Computed values

CAM-B3LYP run on Ba2YInTe5 (#36), on the r2SCAN+rVV10 structure finished: computed band gap = 3.77 eV [lab value: band gap = 1.36 eV (powder, diffuse reflectance)]
r²SCAN, corrected for spin-orbit coupling run on β-BeI2 finished: computed band gap = 4.36 eV
DD-RSH-CAM with spin-orbit coupling run on Cs2Hg6S7 (#102), on the r2SCAN+rVV10 structure finished: computed band gap = 1.95 eV [lab value: band gap = 1.64 eV (direct)]
HSE06 run on Rb(H2SeO3)(HSeO3) (P212121), on the r2SCAN structure finished: computed band gap = 5.63 eV [lab value: optical gap = 4.84 eV (single crystal, 293 K, optical absorption edge)]
HSE06 with spin-orbit coupling run on ThOTe (P4/nmm), on the r2SCAN structure (remark: it relaxed far from the starting structure) finished: computed band gap = 1.06 eV [lab value: optical gap = 1.45 eV (at an unstated temperature, by optical absorption, on a single crystal)]
r²SCANh run on Pb5Ge3O11 (#143) finished: computed band gap = 3.51 eV [lab value: band gap = 3.2 eV (single crystal, approximate)]
r²SCAN+D3 run on MgAl2O4 spinel (Fd-3m) finished: computed band gap = 6.29 eV
AM05 run on Ca3Cr2Si3O12 garnet finished: computed band gap = 2.06 eV
B3LYP run on K2EuGeSe5 (#14), on the r2SCAN+rVV10 structure finished: computed band gap = 1.80 eV [lab value: band gap = 1.84 eV (monoclinic)]
HSE06 with spin-orbit coupling run on AsI3 (#148), on the r2SCAN+rVV10 structure finished: computed band gap = 2.44 eV [lab value: band gap = 2.08 eV (293 K, indirect, optical absorption)]
PBE run on NaVSi2O6 (C2/c) finished: computed band gap = 0.25 eV
r²SCAN0 run on EuOs4Sb12 (Im-3) finished: computed band gap = 0.84 eV